Calculated properties

Task: estimate the DFT (PBE) result for Ag2TaAsO6 [R-3].
Answer: density 8.328 g/cm³, mean distance to the nearest neighbour 1.995 Å, lattice constant a 5.411 Å, lattice constant c 13.39 Å and mean distance from the Ag site to its first shell of neighbours 2.528 Å

Task: estimate the DFT (PBE) result for potassium zinc fluoride fluoroperovskite (-1.6% strain applied along the [001] axis).
Answer: density 3.838 g/cm³, mean distance to the nearest neighbour 2.222 Å, shortest distance from F to its first shell of neighbours 2.031 Å, longest distance from F to its first shell of neighbours 2.074 Å and mean transverse strain 0.481 %
In the lab, unstrained KZnF3 (cubic perovskite, Pm-3m) shows a density of 4.024 g/cm³ (295 K, X-ray density).

Task: estimate the r2SCAN meta-GGA result for CaF2-type cobalt disilicide (under biaxial strain of -1% in the (001) plane).
Answer: density 5.135 g/cm³, mean distance to the nearest neighbour 2.295 Å, shortest distance from Co to its first shell of neighbours 2.295 Å, longest distance from Co to its first shell of neighbours 2.295 Å and strain normal to the (001) plane 1.278 %
Measurements on unstrained CoSi2 (fluorite, Fm-3m) find a density of 4.94 g/cm³ (pycnometry).

Task: estimate the r2SCAN meta-GGA result for cubic PbCdZn₂ [F4̄3m].
Answer: density 8.627 g/cm³, lattice constant a 7.025 Å and mean distance from the Zn site to its 8 nearest neighbours 3.042 Å

Task: estimate the PBE+D3(BJ) result for SnReS2Se2 [P-6m2].
Answer: density 6.979 g/cm³, mean distance to the nearest neighbour 2.565 Å, lattice constant a 3.489 Å, lattice constant c 11.90 Å and mean distance from the Sn site to its 6 nearest neighbours 2.597 Å

Q: What does PBE+D3(BJ) give for orthorhombic AlB₃As₄ [Imm2]?
A: The density is 3.925 g/cm³, the mean distance to the nearest neighbour is 2.013 Å, the lattice constant a is 3.519 Å, the lattice constant b is 13.78 Å, the lattice constant c is 6.265 Å and the mean distance from the As site to its first shell of neighbours is 2.016 Å.

Q: What does DFT (PBEsol) give for tetragonal MgNaCsSe₂ [P4̄m2]?
A: The density is 3.528 g/cm³, the mean distance to the nearest neighbour is 2.928 Å, the lattice constant a is 4.732 Å, the lattice constant c is 7.108 Å and the mean distance from the Na site to its 8 nearest neighbours is 3.289 Å.

Q: What does DFT-LDA give for cubic vanadium nitride [Fm3̄m]?
A: The density is 6.524 g/cm³, the mean distance to the nearest neighbour is 2.022 Å, the lattice constant a is 4.044 Å and the mean distance from the V site to its 6 nearest neighbours is 2.022 Å.
When VN (Fm-3m) is measured, the density is 6.13 g/cm³ (face-centred cubic) and a = 4.12 Å (cubic, 298 K).

Q: What does DFT (PBE) give for HfZrFe2Si2 [P-62m]?
A: The density is 8.191 g/cm³, the mean distance to the nearest neighbour is 2.510 Å, the lattice constant a is 6.543 Å, the lattice constant c is 7.177 Å and the mean distance from the Fe site to its 4 nearest neighbours is 2.463 Å.

Task: estimate the DFT (PBEsol) result for 4H-silicon.
Answer: density 2.326 g/cm³, mean distance to the nearest neighbour 2.350 Å, lattice constant a 3.835 Å, lattice constant c 12.59 Å and mean distance from the Si site to its 4 nearest neighbours 2.353 Å
In experiments on it, a = 3.837, c = 12.586 Å (4-layer polytype, synchrotron X-ray diffraction). In experiments on Si (Fd-3m), the density is 2.3 g/cm³ (298 K, rounded value).

Q: What does DFT-LDA give for orthorhombic HfZrSiGe [Pmm2]?
A: The density is 8.779 g/cm³, the mean distance to the nearest neighbour is 2.693 Å, the lattice constant a is 3.866 Å, the lattice constant b is 7.476 Å, the lattice constant c is 4.849 Å and the mean distance from the Hf site to its 10 nearest neighbours is 2.891 Å.

Q: What does DFT-LDA give for rhombohedral AlInLaScO₆ [R3]?
A: The density is 6.153 g/cm³, the mean distance to the nearest neighbour is 1.987 Å, the lattice constant a is 5.363 Å, the lattice constant c is 13.71 Å and the mean distance from the In site to its 6 nearest neighbours is 2.212 Å.

Task: estimate the DFT-LDA result for corundum-type gallium oxide.
Answer: density 6.615 g/cm³, mean distance to the nearest neighbour 1.911 Å, lattice constant a 4.950 Å, lattice constant c 13.31 Å and mean distance from the Ga site to its 6 nearest neighbours 1.983 Å
Experimentally, it has a density of 6.44 g/cm³ (alpha) and a = 4.982, c = 13.433 Å (powder).

Task: estimate the DFT (PBE) result for tetragonal platinum silicide [P4/nmm].
Answer: density 12.51 g/cm³, lattice constant c 4.980 Å and mean distance from the Pt site to its 10 nearest neighbours 2.728 Å
As measured, PtSi (MnP type, Pnma) has a density of 12.394 g/cm³ (X-ray density).

Task: estimate the DFT (PBE) result for orthorhombic AuLi₂P [Cmcm].
Answer: density 5.915 g/cm³, mean distance to the nearest neighbour 2.475 Å, lattice constant a 7.631 Å, lattice constant b 6.159 Å, lattice constant c 5.777 Å and mean distance from the Li site to its 15 nearest neighbours 3.074 Å

Q: What does DFT (PBE) give for tetragonal CaSrNa₅P₃ [I4̄m2]?
A: The density is 2.144 g/cm³, the mean distance to the nearest neighbour is 3.030 Å, the lattice constant a is 4.957 Å, the lattice constant c is 21.16 Å and the mean distance from the Na site to its first shell of neighbours is 3.261 Å.

Task: estimate the DFT (PBEsol) result for trigonal Hg₄S₂SeTe [P3m1] (P3m1-type order, 30% pairs of dissimilar atoms).
Answer: density 7.795 g/cm³, mean distance to the nearest neighbour 2.604 Å, lattice constant a 4.316 Å and lattice constant c 28.34 Å

Q: What does DFT (PBEsol) give for hexagonal barium sulfide [P6₃/mmc] (initial structure: wurtzite)?
A: The density is 3.645 g/cm³, the mean distance to the nearest neighbour is 3.070 Å, the lattice constant a is 5.318 Å, the lattice constant c is 6.301 Å and the shortest distance from Ba to another atom is 3.070 Å.
In the lab, BaS (Fm-3m) shows a density of 4.25 g/cm³.

Q: What does DFT (PBE) give for trigonal Al₃YB₂N₆ [P3m1]?
A: The density is 3.731 g/cm³, the mean distance to the nearest neighbour is 1.769 Å, the lattice constant a is 3.062 Å, the lattice constant c is 15.10 Å and the mean distance from the Y site to its 4 nearest neighbours is 2.147 Å.

Task: estimate the DFT (PBE) result for cubic ordered Sn₀.₇₅Si₀.₂₅C [P4̄3m] (under biaxial strain of -1.2% in the (001) plane).
Answer: density 6.182 g/cm³, mean distance to the nearest neighbour 2.025 Å, shortest distance from Si to its first shell of neighbours 1.932 Å, longest distance from Si to its first shell of neighbours 1.932 Å and strain normal to the (001) plane 0.998 %

Q: What does DFT (PBE) give for PbB2GeO6 [R-3]?
A: The density is 5.772 g/cm³, the mean distance to the nearest neighbour is 1.561 Å, the lattice constant a is 4.850 Å, the lattice constant c is 16.84 Å and the mean distance from the Ge site to its 6 nearest neighbours is 1.919 Å.

Task: estimate the DFT (PBE) result for rhombohedral Pb₃Si [R3m].
Answer: density 7.239 g/cm³, mean distance to the nearest neighbour 2.803 Å, lattice constant a 4.666 Å, lattice constant c 23.71 Å and mean distance from the Pb site to its 4 nearest neighbours 2.942 Å

Q: What does r2SCAN meta-GGA give for orthorhombic VTaO₄ [Cmmm]?
A: The density is 7.370 g/cm³, the mean distance to the nearest neighbour is 1.987 Å, the lattice constant a is 6.574 Å, the lattice constant b is 6.695 Å, the lattice constant c is 3.029 Å and the mean distance from the V site to its 6 nearest neighbours is 2.019 Å.

Task: estimate the DFT (PBE) result for hexagonal SnNi₆GeSi [P6̄].
Answer: density 8.189 g/cm³, mean distance to the nearest neighbour 2.343 Å, lattice constant a 6.309 Å, lattice constant c 3.362 Å and mean distance from the Ni site to its first shell of neighbours 2.629 Å

Q: What does r2SCAN meta-GGA give for orthorhombic ordered CdS₀.₅Se₀.₅ [Pmn2₁]?
A: The density is 5.138 g/cm³ and the mean distance to the nearest neighbour is 2.574 Å.

Q: What does r2SCAN meta-GGA give for orthorhombic zinc germanium nitride [Ima2] (under an applied pressure of 20 GPa)?
A: The density is 6.901 g/cm³, the mean distance to the nearest neighbour is 1.865 Å, the shortest distance from Zn to its first shell of neighbours is 1.983 Å, the longest distance from Zn to its first shell of neighbours is 2.068 Å and the change in volume is -25.84 %.

Task: estimate the DFT (PBE) result for cubic BiCoAg₂ [Fm3̄m].
Answer: density 10.36 g/cm³, mean distance to the nearest neighbour 2.931 Å, lattice constant a 6.769 Å and mean distance from the Bi site to its 8 nearest neighbours 2.931 Å

Task: estimate the rev-vdW-DF2 result for CdZnPBr [R3m].
Answer: density 5.326 g/cm³, mean distance to the nearest neighbour 2.608 Å, lattice constant a 3.937 Å, lattice constant c 20.11 Å and mean distance from the Cd site to its 9 nearest neighbours 2.987 Å

Task: estimate the DFT (PBEsol) result for monoclinic InSc₆N₇ [C2/m].
Answer: density 5.045 g/cm³, mean distance to the nearest neighbour 2.214 Å, lattice constant a 13.86 Å, lattice constant b 3.183 Å, lattice constant c 7.774 Å and β of the conventional cell 112.1 °

Task: estimate the DFT (PBEsol) result for monoclinic AlGa₂Y₃N₆ [Cm].
Answer: density 5.065 g/cm³, mean distance to the nearest neighbour 2.009 Å, lattice constant a 12.31 Å, lattice constant b 3.471 Å, lattice constant c 8.060 Å and β of the conventional cell 100.1 °

Task: estimate the DFT (PBEsol) result for orthorhombic TiSi₃O₈ [Cmmm].
Answer: density 4.246 g/cm³, mean distance to the nearest neighbour 1.792 Å, lattice constant a 6.028 Å, lattice constant b 6.123 Å, lattice constant c 5.512 Å and mean distance from the Ti site to its 6 nearest neighbours 1.920 Å

Task: estimate the DFT (PBE) result for D022 niobium trialuminide [I4/mmm].
Answer: density 4.512 g/cm³, mean distance to the nearest neighbour 2.723 Å, lattice constant a 3.850 Å, lattice constant c 8.631 Å and mean distance from the Nb site to its 12 nearest neighbours 2.835 Å
Experimentally, it has a = 3.845, c = 8.601 Å (diffraction). Experimentally, NbAl3 (DO22, I4/mmm) has a density of 4.5 g/cm³ (approximate).